Q: What does GFN1-xTB (tight binding) give for rhombohedral Ga<sub>4</sub>AlPAs<sub>4</sub> (R3m) (+2% biaxial strain in the (0001) plane)?
A: The volume is 23.9 Å³ per atom.

Q: What does DFT-PBE give for trigonal InGa<sub>2</sub>N<sub>3</sub> (P3m1) (+2.4% uniaxial strain along [1-100])?
A: The theoretical band gap is 0.41 eV.

Task: estimate the DFT-PBE result for Fe4Co3Pd (Cmmm).
Answer: magnetic moment 2.12 μB per atom

Q: What does AM05+SOC give for L10 NiFe (P4/mmm)?
A: The density of states within about 0.2 eV of the Fermi level is 0.643 states/eV per atom, the mean Fermi velocity is 4.379 10⁵ m/s and the largest spin moment on one atom is 2.579 μB.
In experiments on Fe0.5Ni0.5 (alloy, Fm-3m), the ordered moment is 2.6 μB (for Fe, neutron diffraction and magnetometry).

Task: estimate the HSE06@PBE result for monoclinic ordered SnS<sub>1.25</sub>Se<sub>0.75</sub> (Cm).
Answer: theoretical band gap 1.18 eV
Measurements on SnS1.25Se0.75 (alloy, P-3m1) find an optical gap of 1.71 eV (300 K, piezoreflectance).

Q: What does DFT (r2SCAN) give for cubic AgNi<sub>2</sub>In (F-43m)?
A: The formation energy is 0.14 eV per atom.

Q: What does DFT (LDA) give for α-SnO (P4/nmm) (-1.6% biaxial strain in the (001) plane)?
A: The volume is 16.3 Å³ per atom.
As measured, unstrained SnO (P4/nmm) has a volume of 17.48 Å³/atom (diffraction).

Q: What does DFT-PBE give for orthorhombic PtNiGeSi (Pmn2<sub>1</sub>)?
A: The density of states within about 0.2 eV of the Fermi level is 0.265 states/eV per atom.

Task: estimate the DFT (r2SCAN) result for rhombohedral GeSb<sub>2</sub>Te<sub>4</sub> (remark: doubtful: it includes the strain energy of another functional's geometry).
Answer: formation energy 0.04 eV per atom
Measurements on it find a formation enthalpy of -79.14 kJ/mol, or -0.1172 eV/atom (layered tetradymite-like, 298 K, silver-saturated, extrapolated from 455-505 K, EMF of galvanic cells).

Task: estimate the DFT (LDA) result for cubic Mg<sub>3</sub>NH<sub>3</sub> (Pm-3m).
Answer: hole mass (harmonic mean over directions) 1.387 m_e

Q: What does DFT-PBEsol give for rock-salt PbSe (remark: without LO-TO splitting)?
A: The highest zone-center phonon is 52 cm⁻¹.
Experimentally, PbSe (Fm-3m) has a zone-centre TO phonon of 44 cm⁻¹ (NaCl type, 77 K).

Task: estimate the DFT-PBE result for hexagonal Ni<sub>2</sub>Ge (P6<sub>3</sub>/mmc) (-2% biaxial strain in the (0001) plane).
Answer: lattice constant a 3.947 Å, lattice constant c 5.174 Å, density 9.038 g/cm³, mean distance to the nearest neighbour 2.382 Å, shortest distance from Ni to its first shell of neighbours 2.279 Å and longest distance from Ni to its first shell of neighbours 2.621 Å
Experiment gives unstrained Ni2Ge (NiAs type, P63/mmc) a = 3.96 Å.

Q: What does DFT-PBEsol give for orthorhombic ordered Cd<sub>0.8</sub>Hg<sub>0.2</sub>Se (Imm2) (on the lattice of Cd4HgS5)?
A: The theoretical band gap is 0.35 eV.

Q: What does PW91 give for trigonal Cd<sub>4</sub>SSe<sub>2</sub>Te (P3m1) (remark: doubtful: the gap is so narrow that the bands may be crossed or inverted)?
A: The theoretical band gap is 0.03 eV.

Task: estimate the DFT-PBEsol result for Hg3Se2Te (P63mc).
Answer: volume 30.9 Å³ per atom

Task: estimate the PBE+SOC result for a sheet of ZrSe<sub>2</sub>.
Answer: electron affinity 5.12 eV